Calculated properties

cubic Zr₃TiN₄ in Pm-3m by GGA-PBEsol → atomic volume 11.3 Å3/atom
rutile hafnium oxide by GGA-PBE → atomic volume 12.8 Å3/atom [measured: HfO2 (P21/c): volume = 11.53 Å³/atom (diffraction)]